According to DFT-PBEsol, MgNiO2(11-20) (space group R-3m) (8.9 Å thick film) has a work function of 4.00 eV.

According to revPBE, ordered PtGe0.5Si0.5(010) (space group P2_1/m) (5.5 Å thick film) (remark: doubtful: it includes the strain energy of another functional's geometry) has a surface energy σ of 1.26 J/m².

At the DFT-PBE level, ordered RuP0.5As0.5(100) (space group Pmn2_1) (9.6 Å thick film) shows a work function of 4.90 eV.

According to DFT-PBEsol, beta-Ga2Se3 (space group Cc) has a V/N of 24.5 Å³ per atom. Measurements on it find a volume of 24.56 Å³/atom (diffraction).